DFT results

Compound & Symmetry & Case & Functional & Remark & Result & experiment \\
\hline
tetragonal LiZn$_{2}$InTe$_{4}$ & I-42m & - & HSE06+D3 & - & calculated min. direct gap 2.43 eV; ρ 5.46 g cm⁻³; ΔE vs. competing phases 6 meV/atom & - \\
tetragonal BaLaO & P4/nmm & - & r2SCAN+rVV10 & the magnetic order is undecided & site magnetic moment (max.) 0.14 μ_B; net magnetization 0.07 T; abs((N_↑ − N_↓)/(N_↑ + N_↓)) at E$_{F}$ 16 % & - \\
Mg3Te2Se & Cc & - & DFT (r2SCAN) & - & calculated Kane energy E$_{P}$ of the lowest direct interband transition 3.56 eV & - \\
tetragonal Rb$_{2}$VF$_{5}$ & P4/mmm & - & HSE06 with independent particles, at long wavelengths & - & HSE06 independent-particle birefringence in the long-wavelength limit 0.027; static refractive index (HSE06, independent-particle approximation) 1.42 & - \\
hexagonal Sc$_{3}$Ni$_{2}$In$_{3}$ (10-10) surface & P-62m & no spin & DFT (r2SCAN) & - & E$_{surf}$ 1.3 J/m² & - \\
β-niobium oxynitride & - & temperature: 300, grain: 20, mass of: Nb, mass: 180.9 & Boltzmann equation in the hybrid HSE06, with Nb's mass set to 180.9 & - & proportion of lattice thermal conductivity due to interband phonon tunnelling at 300 K (Boltzmann transport, HSE06, modified mass for one element) 1.57 %; four-phonon scattering fraction for heat-carrying phonons at 300 K (BTE, HSE06, one element's mass changed) 2.8 %; κ$_{L}$-weighted median phonon MFP at 300 K (HSE06 BTE, one element's atomic mass modified) 54.5 nm; κ$_{lat}$(300 K) along the a axis from the BTE with HSE06 force constants and mass substitution on one element 19.75 W/m-K; BTE-calculated LTC along the b axis at 300 K using the HSE06 hybrid functional with one element assigned a different mass 20.88 W/m-K; HSE06 phonon thermal conductivity in the c direction at 300 K from the Boltzmann transport equation with the mass of one atomic species changed 19.42 W/m-K & - \\
stannite CuZn$_{2}$InSe$_{4}$ & - & - & Boltzmann equation in r2SCAN & - & lattice thermal conductivity (κ$_{xx}$ + κ$_{yy}$ + κ$_{zz}$)/3 at 300 K (r2SCAN, BTE) 8.24 W/m-K; κ$_{lat}$ along the lowest-conductivity axis (T = 300 K, BTE, r²SCAN) 8.23 W/m-K; κ$_{L}$ anisotropy (max/min) at 300 K from the r²SCAN phonon BTE 1.01; mean phonon Γ/ω at 300 K (r2SCAN BTE) 1.83 %; Wigner coherence term as a fraction of the total lattice thermal conductivity at 300 K (r2SCAN, Boltzmann transport) 1.75 % & - \\
tetragonal AuSn$_{5}$As$_{4}$ & I4/mmm & - & DFT (r2SCAN) & - & ρ 7.65 g cm⁻³; ΔE vs. competing phases 34 meV/atom; energy of cohesion 3.15 eV per atom; electronic density of states at the Fermi level N(E$_{F}$) 0.40 per eV per atom & - \\
Lu$_{2}$MgS$_{4}$ thiospinel & - & - & a calculation of effective masses (r2SCAN on HSE06's structure, without spin-orbit coupling) & - & splitting between the top two valence bands at the VBM 0.00 eV & - \\
orthorhombic MnInAlS$_{4}$ & Pnma & - & DFT (r2SCAN) & - & minimum optical vibrational frequency 51 cm⁻¹ & - \\
tetragonal Pd$_{8}$Au$_{2}$Ge & P4/mmm & - & r2SCAN, with independent particles & - & 193 nm k value of the film 1.53; Re(ñ) of the film at 193 nm 1.18 & - \\
monoclinic Ag$_{3}$ZnF$_{6}$ & P2$_{1}$/c & - & r2SCAN, at 300 K with vibrations & - & r2SCAN volume at 300 K including vibrational effects 13.76 A^3/atom & - \\
rhombohedral Ge$_{3}$Te$_{4}$ (0001) surface & R-3m & - & DFT (r2SCAN) & - & E$_{surf}$ 0.1 J/m² & - \\
hexagonal LaRh$_{6}$Si$_{4}$ & P-6m2 & - & DFT (r2SCAN) & - & formation energy -1.0 eV per atom & - \\
cubic rubidium hexafluorogermanate (111) surface & Fm-3m & - & DFT (r2SCAN) & - & E$_{surf}$ 0.1 J/m² & - \\
Y2Mn5Co12 & R-3m & (21-31) surface & DFT (r2SCAN) & - & E$_{surf}$ 1.9 J/m² & - \\
tetragonal Ba$_{5}$OS$_{4}$ & I4 & - & hybrid DFT (HSE06) & - & V/N 31 A^3/atom & - \\
ScZrN2 & P4/mmm & (110) surface & DFT (r2SCAN) & - & E$_{surf}$ 1.5 J/m² & - \\
defect chalcopyrite zinc thiogallate & - & - & r2SCAN with independent particles and HSE06's gap, where absorption reaches 1 per μm & - & threshold energy hν for an absorption coefficient of 1 per micron 3.71 eV & - \\
orthorhombic bromine trifluoride & Cmc2$_{1}$ & - & HSE06+D3 & - & calculated band gap 4.3 eV & - \\
monoclinic Ag$_{2}$CdSiTeS$_{3}$ & Cm & - & PBEsol, with HSE06's band energies & - & acoustic phonon contribution to electron resistivity (to the nearest 5%) 0.00 %; electron momentum relaxation time 46 fs; electron mobility along the highest-mobility axis (full matrix elements) 400 cm²/(V s); n-type Seebeck coefficient magnitude predicted by that model for 10¹⁸ carriers/cm³ 270 μV/K; DOS effective mass m*$_{d}$ of electrons with HSE06 band energies 0.20 m₀; hole momentum relaxation time 11 fs & - \\
monoclinic Sc$_{3}$Rh$_{7}$P$_{4}$ & C2/m & - & r2SCAN+rVV10 & - & formation energy -1.2 eV per atom & - \\
SbSiTe3 & R-3 & - & HSE06+D3 & - & calculated band gap 0.7 eV & band gap 0.6 eV (powder, optical absorption edge) \\
trigonal zirconium diselenide & P-3m1 & - & AMSET without the carriers' screening of phonons (r2SCAN's bands fitted to HSE06's, with spin-orbit coupling) & - & polar optical phonon (POP) fraction of intrinsic hole scattering at 600 K 94 %; AMSET p-type PF_best/PF_worst at 600 K and the optimal doping for the best axis 1.4; (S²σ)_max for hole doping along the highest-PF axis (AMSET, T = 600 K) 9.6 μW/(cm K²); AMSET-predicted p-type electrical conductivity at a carrier density of 10¹⁹ cm⁻³ and T = 600 K 36 S/cm; hole mobility at p = 10¹⁹ cm⁻³ and 600 K (AMSET) 22 cm²/(V s) & - \\
Pd2Si & P-62m & - & DFT (r2SCAN) & - & V/N 14 A^3/atom & volume 13.94 Å³/atom (diffraction) \\
monoclinic Na$_{3}$Ti$_{2}$Si$_{2}$O$_{8}$(PO$_{4}$) & Cc & - & hybrid DFT (HSE06) & - & formation energy -2.7 eV per atom & - \\
double perovskite La$_{2}$NiTiO$_{6}$ & - & - & r2SCAN+U, Reuss's bound at 300 K & - & Reuss bound on the bulk modulus at T = 300 K calculated with r²SCAN+U 160.2 GPa & - \\
orthorhombic BaCuScS$_{3}$ & Cmcm & - & a photodiode's simulation (drift-diffusion, with HSE06's gap and AMSET on r2SCAN's bands) & for evenly absorbed light, since the calculation absorbs none & photodiode 3 dB bandwidth 5.90 GHz; photodiode saturation current density 2446.9 A/cm² & - \\
hexagonal Ca$_{6}$Zn$_{2}$In & P-62m & - & r2SCAN+rVV10, from the optical spectrum & - & ω$_{p}$,intra 2.40 eV & - \\
monoclinic AgAu$_{4}$In & C2/m & - & DFT (r2SCAN) & - & V/N 18 A^3/atom & - \\
monoclinic CdZn$_{2}$Te$_{3}$ & Cc & - & Boltzmann equation in r2SCAN+rVV10 & - & Wigner coherence term as a fraction of the total lattice thermal conductivity at 300 K (r2SCAN, Boltzmann transport) 2.03 %; κ$_{L}$ anisotropy (max/min) at 300 K from the r²SCAN phonon BTE 1.14; κ$_{lat}$ along the lowest-conductivity axis (T = 300 K, BTE, r²SCAN) 5.47 W/m-K; mean phonon Γ/ω at 300 K (r2SCAN BTE) 1.27 %; lattice thermal conductivity (κ$_{xx}$ + κ$_{yy}$ + κ$_{zz}$)/3 at 300 K (r2SCAN, BTE) 5.88 W/m-K & - \\
Sr2NiUO6 & P21/c & (11-3) surface & r2SCAN+U & - & E$_{surf}$ 1.1 J/m² & - \\